DFT results

| formula | space group | system | theory | remark | result | observed |
|---|---|---|---|---|---|---|
| KScPb₂O₆ | #38 | at 8 GPa | DFT (r2SCAN) | - | V/N 14.2 Å^3/atom | - |
| PtNi3Ge4 | Cmmm | - | WC | - | density of electronic states g(E) within roughly 0.2 eV on either side of the Fermi level 0.497 states/eV per atom | - |
| CdMgSTe | #160 | - | DFT-PBE | - | V/N 29.4 Å^3/atom | - |
| half-Heusler MgAuSn | F-43m | - | DFT-PBE | - | V/N 23.0 Å^3/atom | volume = 21.95 Å³/atom (diffraction) |
| SiGe | #164 | - | DFT-PBEsol | - | V/N 21.2 Å^3/atom | - |
| SnGe₃Te₄ | #12 | -1.2% uniaxial strain along [100] | DFT (r2SCAN) | - | strain energy 0.918 meV per atom; axial stress under uniaxial loading (tensile positive) -0.813 GPa | - |
| Lu4C2TeSe | R3m | - | PET-OMAD-S (machine-learned potential) | - | formation energy per atom -0.48 eV/atom | - |
| MnI2 | - | sheet, on the lattice of MgI2 | DFT-PBE | - | ionization potential 5.48 eV | - |
| SrAl₂TiO₆ | #123 | - | TPSS | - | conduction-band effective mass 0.89 m0 | - |
| MgO | Fm-3m | - | HSE06@PBE | - | calculated minimum vertical band gap 6.237 eV | band gap = 7.8 eV |
| Zr₂Si₃O₁₀ | #5 | - | MACE-MPA-0 (machine-learned potential) | - | lowest q = 0 optical phonon frequency ν_opt (minus sign if imaginary) 30.45 1/cm | - |
| Pb₃C₂Ge | #156 | - | PET-MAD-S 1.6 (machine-learned potential) | - | V/N 23.0 Å^3/atom | - |
| Hg₂ZnS₂Se | #156 | on the lattice of Cd2ZnS2Se | DFT-PBE | doubtful | arithmetic mean of the Voigt and Reuss shear moduli 16.28 GPa; Young's modulus (Voigt–Reuss–Hill average) 44.58 GPa; single-crystal elastic constant C11 77.16 GPa; single-crystal elastic constant C12 43.27 GPa; single-crystal elastic constant C13 42.67 GPa; single-crystal elastic constant C33 102.4 GPa | - |
| K₃CO₃F | #167 | -2% biaxial strain in the (10-10) plane | DFT-PBE | - | strain energy 2.061 meV per atom; average in-plane stress (tensile positive) -0.956 GPa | - |
| NiPS₃ | #12 | -1% biaxial strain in the (001) plane | DFT (LDA) | - | net magnetic moment μ 0.00 Bohr magnetons per atom | - |
| C14 Laves phase NbFe2 | P63/mmc | +1.5% shear strain between [0001] and [1-100] | DFT-PBE | - | density of electronic states g(E) within roughly 0.4 eV on either side of the Fermi level 1.365 states/eV per atom; spin polarization near E_F -5.48 %; maximum local spin moment 1.398 μB; strain energy 0.701 meV per atom; shear component of the stress tensor 1.155 GPa | - |
| AgLi₃H₈N₄ | #82 | - | PET-MAD-S 1.6 (machine-learned potential) | - | formation energy per atom -0.39 eV/atom | - |
| VFeCoGe | F-43m | -2.25% uniaxial strain along [111] | LAK | doubtful | calculated energy band gap 0.00 eV | - |
| Hf₃VC₂N₂ | #156 | - | DFT-PBEsol | - | formation energy per atom -0.77 eV/atom | - |
| TaNbP₂ | #44 | - | PET-OMat-S (machine-learned potential) | - | lowest q = 0 optical phonon frequency ν_opt (minus sign if imaginary) 155.5 1/cm | - |
| SnO₂ | #137 | - | GLLB-SC | - | calculated energy band gap 2.69 eV | SnO2 (rutile, P42/mnm): band gap = 3.8 eV (powder, UV-vis-NIR diffuse reflectance) |
| Mg₄SnSiO₈ | #216 | -2.4% biaxial strain in the (001) plane, other dimensions held | DFT-PBEsol | - | calculated energy band gap 3.41 eV | - |
| LuGa₂AlS₆ | #146 | +3% biaxial strain in the (0001) plane | DFT-PBEsol | - | V/N 19.8 Å^3/atom | - |
| tetragonal perovskite PbTiO₃ | - | +1% biaxial strain in the (110) plane | MACE-MPA-0 (machine-learned potential) | - | V/N 14.7 Å^3/atom | unstrained PbTiO3 (P4mm): volume = 12.67 Å³/atom (158 K, diffraction) |
| Cd₅HgS₆ | #156 | - | WC | - | hole conductivity effective mass (directional harmonic mean) 0.256 m0 | - |
| Mg₃ZnF₈ | #47 | - | DFT-PBEsol | doubtful | hole conductivity effective mass (directional harmonic mean) 2.198 m0 | - |
| Pd₃Cd₃As₂ | #6 | - | DFT-PBEsol | - | formation energy per atom -0.22 eV/atom | - |
| cubic Rb₃Bi | - | -0.75% uniaxial strain along [111] | PBE+D3 | doubtful: the gap is so narrow that the bands may be crossed or inverted | calculated minimum vertical band gap 0.170 eV | - |
| GeSiCSn | #160 | +4.5% shear strain between [1-100] and [11-20] | DFT-PBE | - | calculated energy band gap 0.00 eV | - |
| VSO₅ | #62 | - | DFT-PBE | - | net magnetic moment μ 0.14 Bohr magnetons per atom | - |
| Sn2SSe | - | sheet | DFT-PBEsol | - | calculated energy band gap 1.12 eV | - |
| Hf2ZrSi3N8 | P1 | -2% biaxial strain in the (010) plane | DFT-PBEsol | - | conduction-band effective mass 1.13 m0 | - |